Computed values

Formula	Symmetry	Case	measured	Functional	Remark	Calculated band gap Eg [eV]
In2SbCl	Pmn21	-1% uniaxial strain along [010]	-	HSE06@PBE	-	0.47
SiC3	Imm2	under uniaxial strain of +1% in the [100] direction	-	HSE06@PBE	-	1.51
ScAlN2	Pna21	-2.25% biaxial strain in the (100) plane	-	HSE06	-	3.42
VRu2NiSi4	Pm	-	-	PBEsol	-	0.00
Al3P2As	P3m1	-	-	PBE0	-	2.71
HfTiGe2O8	I-42m	lattice parameters set to HfTiZr2O8 values	-	PBEsol	-	0.56
PbSnSb2	R3m	at 1 gigapascals	-	HSE06	-	0.00
Mo4SSe5Te2	Pm	under uniaxial strain of -2.25% in the [010] direction	-	LDA	-	0.44
W2S3Se	Cm	at 1 GPa	-	PBE0@PBE	-	1.90
ramsdellite manganese dioxide	-	-	MnO2 (β): band gap 0.26 eV (thermal gap from intrinsic conduction, intrinsic conductivity vs temperature)	LDA	-	0.36
wurtzite aluminum arsenide	P6_3mc	-	AlAs (F-43m): band gap 2.13 eV (indirect)	PBEsol	-	1.63
Ga2BAs3	P3m1	+2% biaxial strain parallel to (0001)	-	LDA	-	0.00
boron arsenide	P6_3/mmc	under uniaxial strain of +4.5% in the [11-20] direction	unstrained BAs (cubic, F-43m): band gap 1.81 eV	rev-vdW-DF2	-	0.00
CuInTe2	I-42d	+1.5% biaxial strain in the (100) plane, other dimensions held	unstrained CuInTe2 (I-42d): band gap 0.95 eV	LDA	-	0.00
CaCu5	P6/mmm	+0.5% biaxial strain in the (0001) plane	-	r2SCAN	-	0.00
B2NAs	P-6m2	-	-	r²SCAN+rVV10	-	0.54
Cd3HgO4	P4/mmm	lattice parameters set to MnCd3O4 values	-	PBE+U	-	0.00
BaSrO2	R-3m	-	-	PBE+D3(BJ)	-	0.00
orthorhombic chromium vanadate	Cmcm	under uniaxial strain of -0.5% in the [001] direction	unstrained CrVO4 (orthorhombic CrVO4-type (phase III), Cmcm): band gap 2.62 eV (powder, 300 K, optical absorption)	HSE06	-	3.11
SnSi3CGe3	Cm	-	-	GFN1-xTB (tight binding)	doubtful: the gap is so narrow that the bands may be crossed or inverted	0.11
TaNbP2	P1	Imm2 configuration	-	HSEsol	doubtful: the step to a band edge, which was taken from another method's bands, may not hold here	0.00
Hf4TiWSi2O16	P-4m2	-	-	LDA	-	0.00
In6AlPAs6	Cm	+1% biaxial strain parallel to (010)	-	r2SCAN	-	0.30
PtAgIn4	P4/mmm	-	-	LDA	-	0.00